crystal; symmetry; case; expt.; theory; result
rock-salt BaS; Fm-3m; -; smallest direct gap = 3.94 eV (NaCl structure, 2 K, at X); HSE06 hybrid DFT; calculated minimum direct band gap 3.412 eV
ZnCo3Si5; P3m1; -; -; RPBE; electronic DOS in a window of about ±0.2 eV centered on the Fermi energy 0.485 states/eV per atom
Co3Pd; C2/m; -; -; MACE-MPA-0 (machine-learned potential); wavenumber of the lowest-lying optical phonon at the Brillouin zone centre (negative if imaginary) 112.4 cm-1
HfLi8O6; R-3; -; -; rSCAN; hole effective mass (harmonic mean over directions) 1.231 m₀
Pt3Ti2Se10; P-3m1; +1.2% equibiaxial strain in (0001); -; PBE+D3(BJ); lattice strain Δd/d_0 of the (0001) planes -1.299 %
Zn4CdS5; P3m1; -; Zn4CdS5 (alloy, F-43m): band gap = 3.25 eV (film, 190 nm, optical absorption); GLLB-SC; calculated band gap E_g 2.8 eV
ZnMgTe2; P3m1; -; -; DFT (PBE); hole effective mass (harmonic mean over directions) 0.283 m₀
spinel Sn3N4; -; -; Vickers hardness = 11 GPa (γ, spinel); DFT-LDA; "ν_VRH 0.236; empirical Vickers hardness estimate 17.52 GPa; polycrystalline longitudinal elastic wave velocity v_l 6.616 km s⁻¹; isotropic aggregate V_S 3.890 km s⁻¹; Debye temperature from elastic wave velocities 549.4 K"